DFT results

We ran PBEsol+D3(BJ) on Cu6S4SeTe (P3m1, #156) and found that its calculated band gap is 0.0 eV. When MoSnS4 (P-6m2, #187) is calculated with HSE03, the calculated band gap is 0.4 eV. When MgZnO2 (P4mm, #99) (+1.5% strain applied along the [001] axis) is calculated with HSE06@PBE, the calculated band gap is 3.7 eV. Measurements on Mg0.5Zn0.5O (alloy) find a band gap of 4.5 eV (film). When Na6SbBi (P-6m2, #187) (+2% [0001] uniaxial strain, lateral dimensions fixed) is calculated with PBE0, the calculated band gap is 1.1 eV. We ran GGA-PBE on CdZnTe2 (P3m1, #156) and found that its calculated band gap is 0.6 eV. We ran PBE+D3(BJ) on Li4PCl (R-3m, #166) and found that its calculated band gap is 0.8 eV. When ZnMnTe2 (Pmmm, #47) is calculated with optB88-vdW, the calculated band gap is 0.0 eV. When ZnMnTe2 (alloy, F-43m) is measured, the optical gap is 2.0 eV (UV-vis-NIR absorption edge). We ran PBE0@PBE on W4SeTe7 (Pm, #6) and found that its calculated band gap is 1.8 eV. We ran GGA-PBEsol on Ge2Bi2Te5 (Cm, #8) (-2.4% biaxial strain parallel to (001)) (remark: doubtful: the k-points may have missed a band edge, or a crossing of bands) and found that its calculated band gap is 0.3 eV. We ran GGA-PBE on fluorite-type silica and found that its calculated band gap is 2.0 eV. In the lab, SiO2 (phase not stated) shows a band gap of 9.0 eV (indirect). When a 2D sheet of TiSn2Se6 (uniaxially strained by +1.5% along a shortest lattice vector) is calculated with GGA-PBE (remark: doubtful: the gap is so narrow that the bands may be crossed or inverted), the calculated band gap is 0.0 eV. When a 2D sheet of Sb2SeTe2 (-0.5% in-plane biaxial strain) is calculated with HSE06@PBE (remark: doubtful: the step to a band edge, which was taken from another method's bands, may not hold here), the calculated band gap is 1.2 eV.